Simulation summary

Compound; Space group; Case; Functional; Volume per atom [Å3/atom]; experiment
HfTi2CN2; I4/mmm, tetragonal; -; PET-MAD-S 1.6 (machine-learned potential); 10.6; -
Zr5SnBa4O15; Cmmm, orthorhombic; -; GGA-PBE; 15.0; -
Zr3SnPb2O9; P-3m1, trigonal; -; GGA-PBEsol; 14.3; -
AuInSb2; P3m1, trigonal; -; GGA-PBE; 32.8; -
β-Zn2V2O7; C2/m; +3% biaxial strain in the (010) plane; SevenNet-l3i5 (machine-learned potential); 13.0; unstrained Zn2V2O7 (C2/m): volume 12.71 Å³/atom (diffraction)
Al2B2N3As; R3m, rhombohedral; under an applied pressure of 1 GPa; rev-vdW-DF2; 10.4; -
PNbS4; I-4, tetragonal; -; SevenNet-l3i5 (machine-learned potential); 27.9; -
zinc-blende InP; F-43m; -; GFN1-xTB (tight binding); 26.7; volume 25.41 Å³/atom (diffraction)